compound & symmetry & system & functional & remark & result & lab value \\
\hline
Ca₄BiTe₂Br & I4/mmm & Se incorporated on the Te sublattice, 1 out of 10 & hybrid DFT (HSE06) & - & calculated largest energy gap near the Fermi level 1.854 eV; calculated electronic gap between occupied and empty levels 1.854 eV & - \\
3R beta-CuCNS & R3m & Al incorporated on the C sublattice, 1 out of 13 & r2SCAN+rVV10 & - & calculated largest energy gap near the Fermi level 0.995 eV; calculated electronic gap between occupied and empty levels 0.463 eV & undoped CuCNS (beta, hexagonal (rhombohedral), R3m): band gap = 3.6 eV (powder, UV-visible absorption) \\
Au₃TaSe₄ & P4̄3m & Cd incorporated on the Au sublattice, 1 out of 12 & DFT (PBEsol) & - & calculated largest energy gap near the Fermi level 0.258 eV; calculated electronic gap between occupied and empty levels 0.000 eV & - \\
chalcopyrite CuGaTe₂ & - & Pb incorporated on the Ga sublattice, 1 out of 8 & hybrid DFT (HSE06) & - & calculated largest energy gap near the Fermi level 0.281 eV; calculated electronic gap between occupied and empty levels 0.000 eV & undoped CuGaTe2 (chalcopyrite, I-42d): band gap = 1.23 eV \\
Cs2Li2ZrSe4 & C222 & neutral Cs vacancy, 36-atom cell & hybrid DFT (HSE06) & - & calculated largest energy gap near the Fermi level 3.445 eV; calculated electronic gap between occupied and empty levels 0.000 eV & - \\
VPO4F & P-1 & neutral P-on-V antisite (site 2 of 2), 28-atom cell & hybrid DFT (HSE06) & doubtful & calculated largest energy gap near the Fermi level 1.524 eV & - \\
MoTlOI₄ & P1 & - & hybrid DFT (HSE06) & not the ground state & calculated largest energy gap near the Fermi level 0.875 eV; calculated electronic gap between occupied and empty levels 0.875 eV; largest local spin magnetic moment μ_spin 0.496 μB & - \\
SnI₂ & C2/m & - & HISS & - & calculated largest energy gap near the Fermi level 2.387 eV; calculated electronic gap between occupied and empty levels 2.387 eV & band gap = 2.4 eV \\